Calculated properties

cubic MnCu2Ga(110) (Fm-3m), film thickness 6.2 Å; BEEF-vdW; electron work function: 4.72 eV
cubic TaMnFeSn (F-43m), neutral point defect Va_Mn, 32-atom host supercell, chemical potentials taken from the elemental phases; r²SCAN (remark: doubtful: the cells may differ in a second way, such as a distortion that only some of them made, so their differences needn't come from the stated change); defect formation energy: 0.42 eV
tetragonal Sr2CaInN (P4/mmm), point defect Hf_Sr, 1 of 12 replaced; PBEsol; substitution energy: -1.19 eV
Mo2RuCu (P4mm), Pb substituting for Mo (next to 2 Cu, 8 Mo and 4 Ru), 1 in 16; rev-vdW-DF2; DOS near EF (about ±0.4 eV): 0.952 states/eV per atom
monoclinic Cd3ZnS3Te(010) (Cm), film thickness 6.2 Å; PBEsol; theoretical direct band gap: 1.976 eV
monoclinic Ag2Cu3NiSn2 (Pm), neutral point defect Cu_Ag (next to 2 Ag, 6 Cu and 4 Sn), simulation box of 32 atoms; HSE06; DOS near EF (about ±0.4 eV): 0.274 states/eV per atom
tetragonal Ca2Cu4ZnGe3 (P-4m2), neutral point defect Ge_Ca, 30-atom host supercell, chemical potentials taken from the elemental phases; PET-MAD-S 1.6 (machine-learned potential); defect formation energy: 3.40 eV
rhombohedral Ti2Au2C(10-11) (R-3m), film thickness 10.5 Å; HSE06; electron work function: 3.74 eV
double perovskite La2ZnTiO6, point defect Hf_La, 1 of 8 replaced; HSEsol; theoretical maximum bandgap in the neighbourhood of the Fermi energy: 3.006 eV; theoretical HOMO-LUMO gap: 1.647 eV; net spin magnetisation per cell: 1 Bohr magnetons; maximum spin magnetic moment on a single atom: 0.681 Bohr magnetons; vs measured: undoped La2ZnTiO6 (P21/c): band gap 3.9 eV (powder, diffuse reflectance)
orthorhombic Ga7PAs4Sb2 (Imm2), point defect N_As (site 4 of 4), 1 of 8 replaced; r²SCAN+SOC; theoretical HOMO-LUMO gap: 0.031 eV
tetragonal Ru2CoAl3 (P4/mmm); HSE06 (remark: doubtful: it includes the strain energy of another functional's geometry); E_form: -0.70 eV atom⁻¹
B2 MnPd (Pm-3m), V substituting for Mn, 1 in 16; PBEsol (remark: not the ground state); maximum spin magnetic moment on a single atom: 3.977 Bohr magnetons